DFT results

AM05 gives orthorhombic BaSrCaF6 (Imm2) a calculated VBM–CBM gap of 6.87 eV. hybrid DFT (HSE06) predicts that triclinic MgCdGe2P3As (P1) (+3% uniaxial strain along [010]) has a calculated VBM–CBM gap of 1.80 eV. AM05 predicts that rhombohedral CdHg3ZnSe5 (R3m) has a calculated VBM–CBM gap of 0.00 eV. LDA (VWN) gives hexagonal ScCu2Al3 (P6/mmm) a calculated VBM–CBM gap of 0.00 eV. rMGGAC gives orthorhombic HgZn3SeTeS2 (Pmm2) a calculated VBM–CBM gap of 1.09 eV. Experiment gives GaN (P63mc) a band gap of 3.4 eV (bulk). AM05 gives rock-salt GaN (Fm-3m) a calculated VBM–CBM gap of 0.56 eV. DFT (r2SCAN) gives tetragonal SrRh2B2N (I4/mmm) a calculated VBM–CBM gap of 0.00 eV. DFT (PBEsol) predicts that cubic LiMoOsGa (F-43m) (on the lattice of LiMoOsAl) has a calculated VBM–CBM gap of 0.00 eV. HLE17 gives tetragonal Ba3MgN2O (P4/mmm) a calculated VBM–CBM gap of 0.64 eV. DFT (LDA) gives AgSbSe (C2/m) a calculated VBM–CBM gap of 0.00 eV. When ZnS0.4Se0.6 (alloy, F-43m) is measured, the band gap is 2.83 eV (film, optical transmittance). r2SCAN50 predicts that orthorhombic ordered ZnS0.4Se0.6 (Imm2) (-1.2% uniaxial strain along [010]) has a calculated VBM–CBM gap of 5.33 eV. M06-2X gives monoclinic ordered Sn0.125Si0.875 (Cm) a calculated VBM–CBM gap of 2.57 eV. rSCAN predicts that InBPSb (R3m) (-1% uniaxial strain along [0001]) has a calculated VBM–CBM gap of 0.74 eV. hybrid DFT (HSE06) predicts that TiNb2 (I4/mmm) has a calculated VBM–CBM gap of 0.00 eV. HSE12 predicts that tetragonal Mg2Zr2Li (I4/mmm) (remark: doubtful: it relaxed to a cell whose proportions differ from the given one's by over 8%) has a calculated VBM–CBM gap of 0.00 eV. As measured, unstrained CdTe (zinc blende, F-43m) has a band gap of 1.5 eV. TASK predicts that zinc-blende CdTe (F-43m) (+1.12% shear strain between [001] and [110]) has a calculated VBM–CBM gap of 1.88 eV. In experiments on unstrained BiCuSeO (ZrSiCuAs type, P4/nmm), the band gap is 0.8 eV (approximate). DFT (r2SCAN) predicts that tetragonal BiCuSeO (P4/nmm) (-1.5% biaxial strain in the (001) plane) has a calculated VBM–CBM gap of 0.74 eV. HSE03+SOC predicts that TiV6Ga (Amm2) (on the lattice of TiNb6Ga) has a calculated VBM–CBM gap of 0.00 eV. hybrid DFT (HSE06) gives orthorhombic MgCdZn3Se5 (Imm2) a calculated VBM–CBM gap of 2.27 eV. hybrid DFT (HSE06) gives orthorhombic SnGe2N4 (Imma) (+0.5% biaxial strain in the (010) plane) a calculated VBM–CBM gap of 2.01 eV. HISS predicts that trigonal Ca2Ag3 (P-3m1) has a calculated VBM–CBM gap of 0.00 eV. DFT (PBEsol) predicts that monoclinic Ti5Te (C2/m) has a calculated VBM–CBM gap of 0.00 eV. DFT (LDA) predicts that tetragonal B7N4P3 (I-4m2) (at 1.5 GPa) has a calculated VBM–CBM gap of 0.70 eV. SCAN+rVV10 gives SnSi6C (P-42m) (+2.4% biaxial strain in the (001) plane, other dimensions held) a calculated VBM–CBM gap of 0.00 eV.